Ga<sub>2</sub>SiTe [I-42d]
functional: DFT (PBEsol)
θ<sub>D</sub>^el: 288.5 K

chalcopyrite MgSiAs2 [I-42d], Fe substituting for Mg, 1 in 10
functional: HISS
calculated largest gap near E<sub>F</sub>: 1.934 eV
calculated ε(lowest unoccupied) − ε(highest occupied): 1.934 eV
net magnetic moment of the simulation cell (spin only): 4 μ_B
maximum local spin moment: 3.615 μ_B
expt.: undoped MgSiAs2 (I-42d): optical gap 1.83 eV (at an unstated temperature)

YGeS [I4/mmm]
functional: DFT (PBEsol)
density of states within about 0.4 eV of the Fermi energy: 0.375 states/eV per atom

BaAuZn2Ge [I4mm], Cd substituting for Au, 1 in 5
functional: DFT (PBEsol)
ΔE<sub>sub</sub>: 0.78 eV

B7P2As3Sb2 [R3m]
functional: hybrid DFT (HSE06)
calculated largest gap near E<sub>F</sub>: 1.004 eV
calculated ε(lowest unoccupied) − ε(highest occupied): 1.004 eV

ilmenite-type magnesium metagermanate
functional: hybrid DFT (HSE06)
calculated largest gap near E<sub>F</sub>: 6.005 eV
calculated ε(lowest unoccupied) − ε(highest occupied): 6.005 eV
expt.: MgGeO3 (Pbca): optical gap 5.68 eV (polycrystal, 295 K, diffuse reflectance)

BiBa<sub>3</sub>NaO<sub>6</sub> [R-3c], point defect Ag<sub>Na</sub>, 1 out of 4
functional: optB88-vdW
calculated largest gap near E<sub>F</sub>: 1.427 eV
calculated ε(lowest unoccupied) − ε(highest occupied): 1.427 eV

SnNi<sub>2</sub>Pu<sub>2</sub> [P4/mbm], (100) surface, thickness t = 3.5 Å
functional: PBEsol+SOC
remark: not the ground state
density of states within about 0.2 eV of the Fermi energy: 3.173 states/eV per atom
maximum local spin moment: 4.927 μ_B

Rh<sub>2</sub>TiSi [I4/mmm], (100) surface, thickness t = 5.9 Å
functional: MACE-MPA-0 (machine-learned potential)
surface energy: 2.06 J m⁻²

InAgAu<sub>2</sub>Sb [P3m1], (11-20) surface, thickness t = 4.3 Å
functional: r²SCAN+SOC
density of states within about 0.2 eV of the Fermi energy: 0.191 states/eV per atom

Ga<sub>2</sub>In<sub>3</sub>Ba<sub>3</sub> [P6<sub>3</sub>/mmc]
functional: DFT (PBEsol)
density of states within about 0.4 eV of the Fermi energy: 0.541 states/eV per atom

ThSrK<sub>2</sub>S<sub>4</sub> [P2/m]
functional: hybrid DFT (HSE06)
calculated largest gap near E<sub>F</sub>: 3.275 eV
calculated ε(lowest unoccupied) − ε(highest occupied): 3.275 eV

InTi<sub>2</sub> [P6<sub>3</sub>/mmc], point defect C<sub>i</sub><sup>×</sup>, 36-atom supercell
functional: DFT (r2SCAN)
density of states within about 0.4 eV of the Fermi energy: 1.065 states/eV per atom

MgCo<sub>2</sub>Sc [Cmcm]
functional: DFT (r2SCAN)
remark: doubtful: the cells may be in different spin or electronic states, so their differences needn't come from the stated change
density of states within about 0.4 eV of the Fermi energy: 0.766 states/eV per atom
polycrystalline shear modulus in the Voigt-Reuss-Hill approximation: 63.25 GPa
E<sub>Hill</sub>: 160.6 GPa

Sr2AgAuO4 [C2/m], neutral Ag-on-Sr antisite, 24-atom cell, from the pure elements
functional: DFT (PBEsol)
formation energy: 6.55 eV

Mg<sub>2</sub>SrAs<sub>2</sub> [P-3m1], (10-11) surface, thickness t = 13.5 Å
functional: rSCAN
conduction band minimum below the vacuum level: 2.25 eV

Hg3Zn2Te5 [Imm2], (100) surface, 4.5 Å film
functional: PET-OMAD-S (machine-learned potential)
surface energy: 0.18 J m⁻²

hexagonal lanthanum bromide
functional: r²SCAN+D4
volume per atom: 31.3 A^3/atom
expt.: volume 30.98 Å³/atom (diffraction)

Ga<sub>4</sub>Zn<sub>3</sub>Ba [P4/mmm], point defect Cd<sub>Ga</sub>, 1 out of 16
functional: BEEF-vdW
remark: doubtful: it includes the strain energy of another functional's geometry
ΔE<sub>sub</sub>: 0.33 eV

PbPd<sub>2</sub>Ce<sub>2</sub> [P4/mbm], (100) surface, thickness t = 3.9 Å
functional: DFT (PBEsol)
electron work function: 3.21 eV

Mg3Y2Co2 [Cmmm], neutral Y vacancy, 35-atom cell, from the pure elements
functional: DFT (PBEsol)
remark: doubtful: the cells may be in different spin or electronic states, so their differences needn't come from the stated change
formation energy: 3.56 eV

Ag<sub>2</sub>Pd<sub>5</sub>Te [I4mm], point defect Se<sub>Te</sub>, 1 out of 4
functional: hybrid DFT (HSE06)
density of states within about 0.4 eV of the Fermi energy: 0.306 states/eV per atom

In<sub>4</sub>Cu<sub>2</sub>Au [C2/m], (100) surface, thickness t = 10.7 Å
functional: hybrid DFT (HSE06)
calculated E<sub>gap</sub>: 0.00 eV

NiMoB<sub>2</sub> [P2<sub>1</sub>/m], (010) surface, thickness t = 6.0 Å
functional: r²SCAN+rVV10
electron work function: 5.07 eV

HfCa<sub>2</sub>O<sub>4</sub> [Pbam], (100) surface, thickness t = 5.7 Å
functional: DFT (r2SCAN)
surface energy: 1.62 J m⁻²

Al<sub>4</sub>CuNi<sub>2</sub> [C2/m], point defect Pd<sub>Ni</sub> (site 2 of 2), 25% Pd substitution
functional: hybrid DFT (HSE06)
density of states within about 0.4 eV of the Fermi energy: 0.234 states/eV per atom

AgYLaMg [P4mm], (110) surface, thickness t = 10.6 Å
functional: hybrid DFT (HSE06)
density of states within about 0.2 eV of the Fermi energy: 0.622 states/eV per atom

Ti<sub>6</sub>CSb<sub>2</sub> [P-62m], point defect B<sub>C</sub>, 1 out of 6
functional: SOGGA
remark: doubtful: it includes the strain energy of another functional's geometry
ΔE<sub>sub</sub>: -0.63 eV

SnGa<sub>2</sub>Pd<sub>3</sub>Sr<sub>3</sub> [Amm2]
functional: DFT (LDA)
remark: doubtful: it includes the strain energy of another functional's geometry
mixing enthalpy with respect to P-62m SrPdGa and P-62m SrPdSn: 11.97 meV atom⁻¹

Rh<sub>2</sub>Mg<sub>2</sub>Sr [P4/mbm]
functional: rev-vdW-DF2
density of states within about 0.4 eV of the Fermi energy: 0.523 states/eV per atom

In<sub>2</sub>Co [Fddd], (100) surface, thickness t = 5.2 Å
functional: DFT (PBEsol)
electron work function: 4.27 eV

niobium monosulfide (NbS) [P-3m1], point defect Ag<sub>Nb</sub>, 1 out of 18
functional: DFT (PBEsol)
ΔE<sub>sub</sub>: 2.30 eV